Computed values

Q: What does HSE06@PBE give for tetragonal Ga2 In1 P3 [I-4m2, No. 119]?
A: The calculated band gap is 1.9 eV.

Task: estimate the LAK result for orthorhombic Al1 Li1 O6 Sn2 [Pmm2, No. 25].
Answer: calculated band gap 0.5 eV

Q: What does HSEsol give for monoclinic ordered Sc0.5In0.5N [C2/m, No. 12]?
A: The calculated band gap is 2.7 eV.

Q: What does WC give for hexagonal cesium arsenide [P6_3/mmc, No. 194]?
A: The calculated band gap is 0.0 eV.

Q: What does DFT-HSE06 give for rhombohedral Ge1 O4 Zn3 [R3m, No. 160] (+1% isotropic strain within the (0001) plane)?
A: The calculated band gap is 1.3 eV.

Q: What does PW91 give for tetragonal ordered PbZr0.5Ti0.5O3 [P4/mmm, No. 123]?
A: The calculated band gap is 1.7 eV.

Task: estimate the HSE03 result for zinc-blende cadmium sulfide.
Answer: calculated band gap 1.9 eV
In experiments on it, the band gap is 2.42 eV (sphalerite, 298 K).

Task: estimate the HSE06@PBE result for trigonal Cd2 Se3 Zn1 [P3m1, No. 156] (-0.75% isotropic strain within the (11-20) plane).
Answer: calculated band gap 1.5 eV
Experimentally, unstrained Cd2 Se3 Zn1 (alloy, P63mc) has a band gap of 1.99 eV (295 K, photoluminescence).

Task: estimate the PBE+D3 result for SrPbSiGeO6 [Pmmm] (+3% biaxial strain in the (001) plane).
Answer: calculated band gap 0.0 eV

Task: estimate the DFT-HSE06 result for BaSnTi2O6 [Pmm2].
Answer: calculated band gap 2.3 eV

Q: What does HSE06@PBE give for K2BrI [P4/mmm]?
A: The calculated band gap is 4.0 eV.

Task: estimate the HSE06@PBE result for monoclinic O2 S1 Se1 Sr2 [Cc, No. 9].
Answer: calculated band gap 2.3 eV